DFT results

formula	symmetry	case	measured	theory	remark	result
Ni3Sn-type lanthanum trialuminide	P63/mmc, no. 194	-	-	isotropic Eliashberg theory in r2SCAN	-	isotropic Eliashberg T_c (r2SCAN, SOC-corrected where applicable) 0.0 K
BiCdMg14	P-6m2, no. 187	-	-	DFT-r2SCAN	-	mean atomic volume 22.7 Å³ per atom
ordered Mg0.25Zn0.75Se	I-42m, no. 121	wavelength: 589	-	HSE06 with independent particles	-	HSE06 absorption coefficient at 589 nm 0 per μm; electronic contribution to the relative permittivity from HSE06 bands at the independent-particle level 5.35
Sc4ZnIn3	Im-3m	-	-	DFT-r2SCAN	-	ρ_ph(300 K) along the best-conducting direction (r2SCAN) 23.43 μΩ cm; ratio of the largest to the smallest principal resistivity calculated with r2SCAN 1.00; r2SCAN electron-phonon resistivity at 77 K in the Ziman approximation 3.98 μΩ cm; phonon-limited temperature coefficient of resistivity α (r2SCAN, 300 K) 0.359 % per K; Drude relaxation time at room temperature 22.48 fs; Drude plasma frequency calculated with r2SCAN 3.05 eV
Tl4AuDy5	P4/mmm, no. 123	(105) surface plane	-	DFT-PBEsol	-	γ_surf 0.96 J m-2
In2CuCa	Cmcm, no. 63	-	-	DFT-r2SCAN	-	width of the spectral range with hyperbolic behavior 0.00 eV; chroma 3; L* value 82; redness (a*) -3; b* value 0.0; minimum plasma frequency over polarization directions 4.22 eV
ZrSb	Cmcm, no. 63	(041) surface plane	-	r2SCAN+rVV10	-	γ_surf 1.35 J m-2
TaFeSe3	P21/m, no. 11	-	-	r2SCAN+rVV10	-	mean atomic volume 21.9 Å³ per atom
Cd3Mg2SeS4	I-4m2, no. 119	-	-	DFT-HSE06	-	mean atomic volume 25.1 Å³ per atom
cubic trisilicon tetranitride	-	-	Si3N4 (amorphous): refractive index 2.02 (at 633 nm)	an independent-particle absorption spectrum (r2SCAN, shifted to HSE06's gap)	-	theoretical energy of the absorption threshold above the fundamental gap 1.14 eV; Δn(589 nm) 0.000; refractive index at 589 nm 2.18
AuIn3O6	C2/m	-	-	DFT-HSE06	-	mean atomic volume 12.8 Å³ per atom
In2Lu2Ba3O9	R32, no. 155	-	-	DD-r2SCANH with spin-orbit coupling	-	theoretical band gap E_g 4.84 eV
BaCo2N2	I4/mcm	-	-	DFT-r2SCAN	the magnetic order is undecided	max. atomic moment 0.53 μ_B; magnetisation μ_0M 0.00 T; abs(P(E_F)) 0.00 %; E(lowest non-FM order) − E(FM) -1 meV per magnetic atom
Y3Au3Sb4	I-43d	(100) surface	-	DFT-r2SCAN	-	γ_surf 1.04 J m-2
BaLa2Sc2O7	P42/mnm	-	-	G0W0 with spin-orbit coupling	-	theoretical band gap E_g 6.12 eV
Ga2Te3 (digallium tritelluride)	Cc, no. 9	-	-	a model fitted to full electron-phonon transport (PBEsol, on bands fitted to HSE06's, with spin-orbit coupling)	-	maximum p-type power factor (direction-averaged, from a model fitted to full matrix elements) 10 μW/(cm K²)
L12 AuPd3	Pm-3m, no. 221	-	-	G0W0 from r2SCAN	-	inelastic lifetime τ of 2 eV electrons in the G0W0 approximation 7.9 fs; inelastic mean free path (IMFP) of 2 eV electrons from G₀W₀ 9.4 nm; inelastic mean free path (IMFP) of 5 eV electrons from G₀W₀ 3.09 nm; G0W0 hole lifetime at 2 eV 1.6 fs; inelastic mean free path (IMFP) of 2 eV holes from G₀W₀ 0.6 nm
InY2	P63/mmc, no. 194	-	volume 28.26 Å³/atom (diffraction)	r2SCAN+rVV10	-	mean atomic volume 28.1 Å³ per atom
AuSb3	R-3m, no. 166	(10-17) surface plane	-	r2SCAN+rVV10	-	E_vac − E_F 4.45 eV
RhNiB	Pnma, no. 62	(102) surface plane, spin polarization neglected	-	DFT-r2SCAN	-	E_vac − E_F 4.63 eV
Nb2Ba4O9	P-3c1, no. 165	(0001) surface plane	-	DFT-r2SCAN	-	E_vac − E_VBM 1.97 eV
La3B2N5	P21/c, no. 14	-	volume 13.70 Å³/atom (diffraction)	DFT-r2SCAN	-	mean atomic volume 13.7 Å³ per atom
Y4MgCo	F-43m	-	-	DFT-r2SCAN	-	bulk modulus B_0 45 GPa
ZnMn2C	P63/mmc, no. 194	-	-	DFT-r2SCAN	-	mean atomic volume 11.4 Å³ per atom
Be4Ru	Cmcm, no. 63	(010) surface plane	-	DFT-PBEsol	-	E_vac − E_F 4.45 eV
Au7Ag2	P-31m, no. 162	-	-	DFT-r2SCAN	-	net magnetization 0.00 μB/atom
Ti2CaSrO6	Pmc21, no. 26	(100) surface plane	-	DFT-r2SCAN	-	γ_surf 1.24 J m-2
BiCs5O	Immm, no. 71	-	-	r2SCAN+rVV10, harmonic	-	r2SCAN-calculated lowest optical vibrational frequency at Γ (minus sign for imaginary modes) 18 cm-1; max. phonon frequency at q = 0 (r2SCAN, without NAC) 261 cm-1; lowest phonon frequency at cell-doubling wave vectors from r2SCAN (negative values denote imaginary modes) -8 cm-1; r²SCAN minimum phonon frequency (negative if imaginary, otherwise set to 0) -8 cm-1; max. phonon freq. (r2SCAN) 301 cm-1
CuLuBaS3	Cmcm, no. 63	-	-	DFT-HSE06	-	κ_lat (a axis, 300 K, HSE06 BTE) 3.88 W m⁻¹ K⁻¹; κ_lat along the b axis at room temperature from the phonon Boltzmann equation in HSE06 1.75 W m⁻¹ K⁻¹; HSE06 lattice thermal conductivity κ_lat in the c direction at room temperature from the phonon Boltzmann equation 2.12 W m⁻¹ K⁻¹; phonon mean-free-path at a normalised accumulated thermal conductivity of 0.5 at room temperature (Peierls–Boltzmann equation, HSE06) 20.0 nm; mean lattice contribution to the thermal conductivity at room temperature with all elements monoisotopic (Boltzmann equation, HSE06) 2.60 W m⁻¹ K⁻¹; relative contribution of four-phonon processes to the scattering of heat-carrying modes at room temperature, from the Boltzmann transport equation with HSE06 15.2 %
Dy2BC	C2/m	-	-	r2SCAN, with independent particles	-	imaginary refractive index k of the film at 193 nm 1.41; refractive index n of the film at 193 nm 1.81; thickness giving an optical density (OD) of 3 at a wavelength of 193 nm 76 nm
WSc2O6	P42/mnm, no. 136	-	-	AMSET without the carriers' screening of phonons (r2SCAN's bands fitted to HSE06's, with spin-orbit coupling)	-	polar optical phonon (POP) fraction of intrinsic electron scattering at 900 K 99 %; ratio of the maximum n-type power factor along the best axis to the worst-axis power factor at the same carrier concentration (AMSET, 900 K) 2.1; maximum n-type power factor along the best axis at 900 K (AMSET) 3.3 μW/(cm K²); AMSET n-type conductivity at 900 K for n = 10¹⁹ cm⁻³ 1 S/cm; AMSET-calculated mobility at 900 K for an electron concentration of 10¹⁹ cm⁻³ 1 cm²/Vs
HgCuSeI	Pna21, no. 33	-	-	r2SCAN+rVV10	-	enthalpy of formation -0.24 eV atom⁻¹